{"formula": "ordered In0.4Al0.6P", "sg": "I-4m2", "xc": "r2SCAN", "mean electron mass [m_e]": 0.34}
{"formula": "LiCaBO3", "sg": "P-1", "xc": "PBEsol", "volume [Å³/atom]": 11.0, "measured": "LiCaBO3 (Pbca): volume = 10.30 Å³/atom (diffraction)"}
{"formula": "Sc2FeRuIn2", "sg": "Amm2", "case": "+3.6% uniaxial strain parallel to [100]", "xc": "HSE06", "theoretical smallest direct gap [eV]": 0.821, "energy relative to the unstrained cell [meV/atom]": 12.59, "uniaxial stress, positive in tension [GPa]": 6.280}
{"formula": "PtPd2Cd", "sg": "P4/mmm", "xc": "PBEsol", "volume [Å³/atom]": 15.6}
{"formula": "YNbO4", "sg": "Cmmm", "xc": "SevenNet-l3i5+D3(BJ) (machine-learned potential)", "bulk modulus [GPa]": 174}
{"formula": "ordered HgTe0.25Se0.75", "sg": "P-43m", "xc": "PBEsol", "shear modulus (Hill average) [GPa]": 13.79, "Young's modulus (Hill average) [GPa]": 37.79, "highest zone-centre vibration of the computed cell [cm⁻¹]": 161.8, "energy of mixing from HgTe and HgSe in the F-43m structure [meV/atom]": 8.362, "Poisson's ratio (Hill average)": 0.370, "longitudinal speed of sound in a polycrystal [km/s]": 2.892}
{"formula": "Pb4CdTe2Se3", "sg": "Cm", "xc": "HSE06", "hole mass (harmonic mean over directions) [m_e]": 0.332}
{"formula": "SrRuSi3", "sg": "I4mm", "xc": "OFR2", "volume [Å³/atom]": 18.0}
{"formula": "Cs2KMoBrF5", "sg": "I4mm", "case": "-3% (001) biaxial strain", "xc": "GAM", "largest spin moment on one atom [μB]": 2.630, "energy relative to the unstrained cell [meV/atom]": 3.600, "mean in-plane stress, positive in tension [GPa]": -0.613}
{"formula": "Ti2Mo2GeSi", "sg": "P4mm", "xc": "HISS", "density of states within about 0.2 eV of the Fermi level [states/eV per atom]": 0.433}
{"formula": "Fr4Na4Te3Se", "sg": "I4mm", "case": "+2% uniaxial strain along [110]", "xc": "HSE06", "theoretical smallest direct gap [eV]": 2.465, "energy relative to the unstrained cell [meV/atom]": 1.034, "uniaxial stress, positive in tension [GPa]": 0.433}
{"formula": "ZrIr2", "sg": "Cmmm", "case": "keeping the TiIr2 lattice", "xc": "r2SCAN", "remark": "without LO-TO splitting", "top optical phonon [cm-1]": 294}
{"formula": "ordered Mg0.5Hg0.5O", "sg": "R-3m", "case": "+2.4% uniaxial strain parallel to [0001]", "xc": "r2SCAN", "lattice constant a [Å]": 3.178, "lattice constant c [Å]": 18.56, "density [g/cm³]": 7.886, "mean distance to the nearest neighbour [Å]": 2.046, "longest distance from O to its first shell of neighbours [Å]": 2.126, "mean transverse strain [%]": -0.567}
{"formula": "KMg4Sb3", "sg": "R-3m", "xc": "PBEsol", "lowest optical phonon at the zone centre (negative if imaginary) [cm⁻¹]": 48.73}
{"formula": "ordered ScTe0.5S0.5", "sg": "P6_3/mmc", "xc": "PET-MAD-S 1.6 (machine-learned potential)", "elastic constant C44 [GPa]": 64.05, "Poisson's ratio (Hill average)": 0.248, "longitudinal speed of sound in a polycrystal [km/s]": 5.471, "transverse speed of sound in a polycrystal [km/s]": 3.168, "elastic Debye temperature [K]": 379.2}
{"formula": "NbW2C2N", "sg": "Amm2", "xc": "PBEsol", "density of states within about 0.2 eV of the Fermi level [states/eV per atom]": 0.139, "shear modulus (Hill average) [GPa]": 264.0, "Young's modulus (Hill average) [GPa]": 642.9, "Drude plasma energy (mean over directions) [eV]": 2.332, "resistivity times mean free path, ρλ (mean over directions) [10⁻¹⁶ Ω m²]": 37.94, "Poisson's ratio (Hill average)": 0.218}